compound & symmetry & system & functional & remark & result & experiment \\
\hline
fcc Co & - & - & GGA-PBE & - & bulk modulus B$_{0}$ 248 GPa & bulk modulus = 182 GPa (300 K) \\
L12 Ni$_{3}$Fe & - & (111) surface plane, t$_{film}$ = 4.0 Å & GGA-PBEsol & - & magnetic moment per atom 1.17 μB per atom & - \\
Ti$_{2}$HfCN$_{2}$ & P3m1 & vanadium at the Ti position (next to 3 C and 3 N), doped with 12.5% vanadium & r²SCAN & - & density of electronic states g(E) within roughly 0.4 eV on either side of the Fermi level 0.366 states/eV per atom & - \\
Ti$_{2}$NBr & P$\bar{6}$m2 & - & RPBE & - & density of electronic states g(E) within roughly 0.2 eV on either side of the Fermi level 0.637 states/eV per atom; average v$_{F}$ 2.523 10⁵ m/s & - \\
SnGeSeTe & Pmc21 & sheet, 1 layer & rev-vdW-DF2 & - & calculated smallest direct gap 0.952 eV & - \\
ordered Ge$_{0.25}$Si$_{0.75}$ & P2$_{1}$/m & neutral interstitial H atom, supercell of 32 atoms & GGA-PBE & - & largest atomic shift in the host crystal 0.446 Å & - \\
ordered Zr$_{0.2}$Ti$_{0.8}$N & C2/m & neutral Ti monovacancy (site 1 of 2), supercell of 30 atoms & r2SCAN+D3(BJ) & - & density of electronic states g(E) within roughly 0.4 eV on either side of the Fermi level 0.294 states/eV per atom & - \\
SnPtS4 & P2/m & sheet, 2 layers & LDA & - & CBM depth below vacuum 5.14 eV & - \\
ordered Sn$_{0.5}$Ge$_{0.5}$O$_{2}$ & P$\bar{4}$2$_{1}$m & (100) surface plane, t$_{film}$ = 4.6 Å & HSE06@PBE & - & CBM depth below vacuum 5.45 eV & - \\
SrGa$_{2}$Al$_{2}$ & C2/m & (010) surface plane, t$_{film}$ = 8.8 Å & GGA-PBEsol & - & mean nearest-neighbour distance 2.766 Å; film thickness measured between the outermost atomic centers 7.016 Å; minimum distance between any two atoms 2.587 Å & - \\
InGaPAs & R3m & (11$\bar{2}$0) surface plane, t$_{film}$ = 8.3 Å & revPBE+D3(BJ) & - & CBM depth below vacuum 3.79 eV & - \\
Ge3SSeTe(11-20) surface & No. 156 & 9.9 Å film & GGA-PBEsol & - & surface energy 0.36 J/m2 & - \\
MoSi$_{2}$C$_{3}$ & Imm2 & - & GGA-PBE & - & calculated E$_{gap}$ 0.00 eV & - \\
TaNb$_{2}$CN$_{2}$ & P3m1 & neutral Ta antisite on the Nb site (next to 6 N), supercell of 24 atoms & r²SCAN & - & mean radial shift ⟨Δr⟩ of the defect's first neighbours (negative if inward) -0.013 Å; largest atomic shift in the host crystal 0.014 Å & - \\
SrCaF4 & R-3m & (11-20) surface, 7.9 Å film & HSE06@PBE & - & calculated smallest direct gap 7.632 eV & - \\
NbMoSSe$_{3}$ & P3m1 & neutral S monovacancy, supercell of 24 atoms & GFN1-xTB (tight binding) & doubtful: it relaxed to a cell whose proportions differ from the given one's by over 8% & density of electronic states g(E) within roughly 0.4 eV on either side of the Fermi level 0.479 states/eV per atom & - \\
MgIn$_{2}$Sn & Cmmm & - & PET-OMat-S (machine-learned potential) & - & formation energy from the elements -0.06 eV atom⁻¹ & - \\
theta-Al2O3 & C2/m & (110) surface, 11.4 Å film & r²SCAN & - & ionization potential (IP) 6.74 eV & - \\
Ga & Cmce & (001) surface, 11.6 Å film & GGA-PBE & - & mean nearest-neighbour distance 2.551 Å; film thickness measured between the outermost atomic centers 9.066 Å; minimum distance between any two atoms 2.531 Å & - \\
LiAlSi & P4/nmm & (001) surface plane, t$_{film}$ = 6.6 Å & r2SCAN+D3(BJ) & doubtful: it includes the strain energy of another functional's geometry & surface energy 0.56 J/m2 & - \\
In$_{2}$Sc$_{5}$N$_{7}$ & C2/m & - & GGA-PBEsol & - & formation energy from the elements -1.41 eV atom⁻¹ & - \\
Li9P2N & R-3m & - & GGA-PBEsol & - & formation energy from the elements -0.49 eV atom⁻¹ & - \\
NbGa$_{3}$ & I4/mmm & (100) surface plane, t$_{film}$ = 9.4 Å & MACE-MPA-0 (machine-learned potential) & - & surface energy 1.47 J/m2 & - \\
CsCl & - & film, in (110) orientation,, ca. 8 Å thick, outermost cesium exchanged for thallium & PBE0@PBE & - & calculated E$_{gap}$ 4.10 eV & - \\